First-principles data

Within r²SCAN, Sn2V3O9 [Cc, No. 9] is found to have a maximum local spin moment of 1.020 μ_B.

Fe2LiK3F9 [P4/mmm, No. 123] was studied in r²SCAN, where its maximum local spin moment equals 4.040 μ_B.

V2K3CsF12 [P-4m2, No. 115] was studied in r²SCAN, where its maximum local spin moment equals 0.960 μ_B.

calcite-type CrBO3 was studied in PBE+U, where its maximum local spin moment equals 2.970 μ_B.

Mn4Na4PAs3 [Pmm2, No. 25] (↑↓↑↓ spin stacking of (100) planes) was studied in optB88-vdW, where its maximum local spin moment equals 3.218 μ_B.

Within GGA-PBE, Mn2STe [P3m1, No. 156] is found to have a maximum local spin moment of 3.929 μ_B.

Mn2Tl2O5 [Cmc21] was studied in PBE+U, where its maximum local spin moment equals 4.620 μ_B.

Within PBE+U, BiV3Tl2O8 [C2/m, No. 12] is found to have a maximum local spin moment of 1.890 μ_B.

Within r²SCAN, Cd2Pt2RuCr [R3m, No. 160] is found to have a maximum local spin moment of 3.608 μ_B.

Within mBJ, HfNiO3 [R3c, No. 161] (using the NiTiO3 cell parameters) is found to have a maximum local spin moment of 1.717 μ_B.

Within r²SCAN, Lu2NiVO6 [P21/c] is found to have a maximum local spin moment of 1.630 μ_B.

Within GGA-PBE, spinel Rh2CoO4 ((001)-plane biaxial strain: -1.5%) is found to have a maximum local spin moment of 2.252 μ_B, an elastic strain energy of 4.165 meV atom⁻¹ and a mean biaxial stress (tension positive) of -3.758 GPa. Experimentally, unstrained Rh2CoO4 (cubic spinel, Fd-3m) has an ordered moment of 3.11 μB (for Co, 4 K, neutron powder diffraction).

MnZrBa2O6 [Fm-3m, No. 225] was studied in r²SCAN, where its maximum local spin moment equals 2.850 μ_B.

FeScLa2O6 [P4/mmm, No. 123] was studied in HSE, where its maximum local spin moment equals 2.878 μ_B.

Within GGA-PBEsol, MnTe [Cmc21, No. 36] (ε_[010] = +1.5%, uniaxial) is found to have a maximum local spin moment of 4.038 μ_B. In the lab, unstrained MnTe (NiAs type, P63/mmc) shows an ordered moment of 5 μB (for Mn).

Within r²SCAN, Co3V4KO12 [R-3, No. 148] is found to have a maximum local spin moment of 2.550 μ_B.

WCoCd2O6 [P21/c, No. 14] was studied in r²SCAN, where its maximum local spin moment equals 2.710 μ_B.

Mn3SSe2 [C2/m, No. 12] (biaxially strained by +4.5% in the (010) plane, cell otherwise fixed) was studied in GGA-PBEsol, where its maximum local spin moment equals 4.177 μ_B, its elastic strain energy equals 35.47 meV atom⁻¹ and its mean biaxial stress (tension positive) equals 6.681 GPa.

Within GGA-PBE, VTa3S10 [P4mm, No. 99] (at 1 gigapascals) (remark: doubtful) is found to have a maximum local spin moment of 0.743 μ_B.

Within PBE+U, V5BaRb4O15 [C2/m, No. 12] is found to have a maximum local spin moment of 0.760 μ_B.

Within GGA-PBEsol, FeBiLaScO6 [R3, No. 146] (under uniaxial strain of +1.5% in the [0001] direction, other dimensions fixed) (remark: not the ground state) is found to have a maximum local spin moment of 3.665 μ_B, an elastic strain energy of 1.126 meV atom⁻¹ and a uniaxial tensile stress (negative in compression) of 1.838 GPa.

ZrRu2PbO6 [P4/mmm, No. 123] was studied in HSEsol, where its maximum local spin moment equals 0.639 μ_B.

FeCl2 [C2/m, No. 12] (ε_[010] = +0.5%, uniaxial) was studied in rev-vdW-DF2 (remark: not the ground state), where its maximum local spin moment equals 3.444 μ_B. Measurements on unstrained FeCl2 (hexagonal, R-3m) find an ordered moment of 4.4 μB (for Fe, neutron diffraction).

Within mBJ, TiMnO3 [R3c, No. 161] is found to have a maximum local spin moment of 4.441 μ_B. Experiment gives it an ordered moment of 3.9 μB (for Mn, at 2 K, by neutron diffraction).